DFT results

Compound  Space group  Functional  Remark  Result  observed
V2Si2O7  P-1  DFT-r2SCAN  -  highest magnetic moment on any atom 1.53 μ_B; μ$_{0M}$ 0.00 T; E(lowest non-FM order) − E(FM) -5 meV per magnetic atom  -
A-site-ordered perovskite YMn3Al4O12  -  r²SCAN+U  -  highest magnetic moment on any atom 3.37 μ_B; μ$_{0M}$ 0.00 T; E(lowest non-FM order) − E(FM) -12 meV per magnetic atom  -
rhombohedral UZrC$_{2}$  #166  DFT-r2SCAN  -  highest magnetic moment on any atom 0.84 μ_B; μ$_{0M}$ 0.00 T; modulus of the electron spin polarization P(E$_{F}$) 0.00 %; E(lowest non-FM order) − E(FM) -21 meV per magnetic atom  -
hexagonal MnAl$_{2}$Si  #194  DFT-r2SCAN  -  highest magnetic moment on any atom 0.80 μ_B; μ$_{0M}$ 0.00 T; modulus of the electron spin polarization P(E$_{F}$) 0.00 %; E(lowest non-FM order) − E(FM) -12 meV per magnetic atom  -
monoclinic FeCo$_{6}$  #12  DFT-r2SCAN  -  highest magnetic moment on any atom 2.96 μ_B; μ$_{0M}$ 2.15 T; modulus of the electron spin polarization P(E$_{F}$) 69 %; E(lowest non-FM order) − E(FM) 174 meV per magnetic atom  -
monoclinic CuMn$_{2}$(PO$_{4}$)$_{2}$  #14  r²SCAN+U  -  highest magnetic moment on any atom 4.16 μ_B; μ$_{0M}$ 0.00 T; E(lowest non-FM order) − E(FM) -28 meV per magnetic atom  -
D03 Fe$_{3}$Ga  -  DFT-r2SCAN  -  highest magnetic moment on any atom 2.71 μ_B; μ$_{0M}$ 1.84 T; modulus of the electron spin polarization P(E$_{F}$) 72 %; E(lowest non-FM order) − E(FM) 113 meV per magnetic atom  ordered moment 2.18 μB (for Fe, 298 K, site D)
orthorhombic MnTi$_{2}$O$_{5}$  #63  DFT-HSE06  -  highest magnetic moment on any atom 4.10 μ_B; μ$_{0M}$ 0.00 T; E(lowest non-FM order) − E(FM) -17 meV per magnetic atom  -
orthorhombic Mn$_{3}$Ni$_{5}$  #65  r²SCAN+rVV10  -  highest magnetic moment on any atom 3.54 μ_B; μ$_{0M}$ 0.76 T; modulus of the electron spin polarization P(E$_{F}$) 52 %; E(lowest non-FM order) − E(FM) -31 meV per magnetic atom  -
orthorhombic Mn$_{2}$Ir  #63  DFT-r2SCAN  -  highest magnetic moment on any atom 3.68 μ_B; μ$_{0M}$ 0.00 T; modulus of the electron spin polarization P(E$_{F}$) 0.00 %; E(lowest non-FM order) − E(FM) -331 meV per magnetic atom  -
cubic Gd$_{2}$IrHg  #225  r²SCAN+rVV10  the magnetic order is undecided  highest magnetic moment on any atom 7.11 μ_B; μ$_{0M}$ 0.00 T; modulus of the electron spin polarization P(E$_{F}$) 0.00 %; E(lowest non-FM order) − E(FM) -1 meV per magnetic atom  -
triclinic Pd(AsF$_{6}$)$_{2}$  #2  r²SCAN+rVV10  -  highest magnetic moment on any atom 1.47 μ_B; μ$_{0M}$ 0.00 T; E(lowest non-FM order) − E(FM) -1 meV per magnetic atom  -
orthorhombic FeAlSi  #70  DFT-r2SCAN  -  highest magnetic moment on any atom 1.42 μ_B; μ$_{0M}$ 0.41 T; modulus of the electron spin polarization P(E$_{F}$) 26 %; E(lowest non-FM order) − E(FM) 23 meV per magnetic atom  -
L10 NiPt  P4/mmm  DFT-r2SCAN  -  highest magnetic moment on any atom 0.97 μ_B; μ$_{0M}$ 0.57 T; modulus of the electron spin polarization P(E$_{F}$) 61 %; E(lowest non-FM order) − E(FM) 37.4 meV per magnetic atom  Ni0.5Pt0.5 (alloy, Fm-3m): ordered moment 0.28 μB (for Ni, magnetic diffuse neutron scattering); NiPt (disordered, Fm-3m): saturation moment per atom 0.25 μB (disordered, vibrating sample magnetometer)
cubic Mn$_{2}$In$_{2}$O$_{7}$  #227  DFT-r2SCAN  -  highest magnetic moment on any atom 2.55 μ_B; μ$_{0M}$ 0.61 T; E(lowest non-FM order) − E(FM) 9 meV per magnetic atom  -
orthorhombic LiMo$_{2}$O$_{4}$  #74  r²SCAN+U  -  highest magnetic moment on any atom 1.68 μ_B; μ$_{0M}$ 0.00 T; E(lowest non-FM order) − E(FM) -104 meV per magnetic atom  -
monoclinic KCrF$_{3}$  -  r²SCAN+U  -  highest magnetic moment on any atom 3.11 μ_B; μ$_{0M}$ 0.00 T; E(lowest non-FM order) − E(FM) -2 meV per magnetic atom  ordered moment 3.34 μB (monoclinic perovskite (I112/m), for Cr, 10 K, neutron powder diffraction)
TiO  Fm-3m  DFT-r2SCAN  -  highest magnetic moment on any atom 0.83 μ_B; μ$_{0M}$ 0.00 T; modulus of the electron spin polarization P(E$_{F}$) 0.00 %; E(lowest non-FM order) − E(FM) -39.4 meV per magnetic atom  -
Mn2CrSbO6  R3  r²SCAN+U  -  highest magnetic moment on any atom 4.17 μ_B; μ$_{0M}$ 0.00 T; E(lowest non-FM order) − E(FM) -31 meV per magnetic atom  Mn2CrSbO6 (P21/c): ordered moment 4.8 μB (for Mn, 2 K, neutron powder diffraction)
MnTl3  P42/mnm  DFT-r2SCAN  -  highest magnetic moment on any atom 4.05 μ_B; μ$_{0M}$ 0.00 T; modulus of the electron spin polarization P(E$_{F}$) 0.00 %; E(lowest non-FM order) − E(FM) -74.6 meV per magnetic atom  -
CsVI3  P63/mmc  r²SCAN+rVV10  -  highest magnetic moment on any atom 2.61 μ_B; μ$_{0M}$ 0.00 T; E(lowest non-FM order) − E(FM) -80 meV per magnetic atom  ordered moment 1.64 μB (CsNiCl3 type, for V, neutron diffraction)
tetragonal MnCoAl$_{2}$  #123  DFT-r2SCAN  -  highest magnetic moment on any atom 2.89 μ_B; μ$_{0M}$ 0.60 T; modulus of the electron spin polarization P(E$_{F}$) 10 %; E(lowest non-FM order) − E(FM) 58 meV per magnetic atom  -
orthorhombic MgFeTi$_{4}$O$_{10}$  #38  DFT-HSE06  -  highest magnetic moment on any atom 3.41 μ_B; μ$_{0M}$ 0.00 T; E(lowest non-FM order) − E(FM) -14 meV per magnetic atom  -
orthorhombic DyCrO$_{3}$  -  r²SCAN+U  4f moments left out  highest magnetic moment on any atom 2.37 μ_B; μ$_{0M}$ 0.00 T; E(lowest non-FM order) − E(FM) -25 meV per magnetic atom  ordered moment 9.6 μB (orthorhombic perovskite, for Dy, neutron diffraction)